We ran DFT-PBE on KTaO3 (Pm-3m) (-3% uniaxial strain along [111]) and found that its volume per atom is 12.9 Å3/atom. Experiment gives unstrained KTaO3 (Pm-3m) a volume of 12.69 Å³/atom (298 K, diffraction).
When Li2O (Fm-3m) (at a pressure of 8 GPa) is calculated with PET-MAD-S 1.6 (machine-learned potential), the volume per atom is 7.4 Å3/atom. In experiments on Li2O (Fm-3m) at ambient pressure, the volume is 8.23 Å³/atom (diffraction).
When Eu2Ir3Zn10 (P4/mbm) is calculated with PBE+U, the volume per atom is 17.9 Å3/atom.
We ran GFN1-xTB (tight binding) on SnSi2 (Cm) and found that its volume per atom is 25.0 Å3/atom.
When Ti2Ni2GeSi (Pmn21) is calculated with DFT-PBE, the volume per atom is 13.6 Å3/atom.
We ran SevenNet-0 (machine-learned potential) on Pd2As (Cmc21) (-1.5% biaxial strain in the (001) plane) and found that its volume per atom is 15.9 Å3/atom. Experimentally, unstrained Pd2As (Cmc21) has a volume of 14.98 Å³/atom (diffraction).
We ran Stillinger-Weber (force field) on ordered Cd0.5Zn0.5Se (P3m1) and found that its volume per atom is 25.1 Å3/atom.
We ran DFT-PBEsol on HfTaN2 (P-3m1) and found that its volume per atom is 11.2 Å3/atom.
When Mo4SSe7 (P3m1) (-1.6% biaxial strain in the (0001) plane) is calculated with SevenNet-l3i5+D3(BJ) (machine-learned potential), the volume per atom is 19.2 Å3/atom.
When β-CdAu is calculated with SevenNet-l3i5 (machine-learned potential), the volume per atom is 19.6 Å3/atom. Experimentally, it has a volume of 18.30 Å³/atom (diffraction).
When BaHfPCl (R3m) is calculated with DFT-PBEsol, the volume per atom is 24.0 Å3/atom.
When LaPtGe (I41md) is calculated with PET-OMat-S (machine-learned potential), the volume per atom is 23.4 Å3/atom.
When Ti3NiSi4 (Pm) (-0.75% [001] uniaxial strain) is calculated with DFT-PBE, the volume per atom is 14.2 Å3/atom.
We ran DFT (LDA) on Al2SbF (P-6m2) and found that its volume per atom is 18.8 Å3/atom.
We ran DFT-PBE on Nb2MoRu9 (P4/mmm) (biaxial ε∥ = -3%, (110) plane) and found that its volume per atom is 14.0 Å3/atom.
We ran DFT (LDA) on Co (Fm-3m) and found that its volume per atom is 10.2 Å3/atom. In experiments on it, the volume is 11.13 Å³/atom (291 K, diffraction).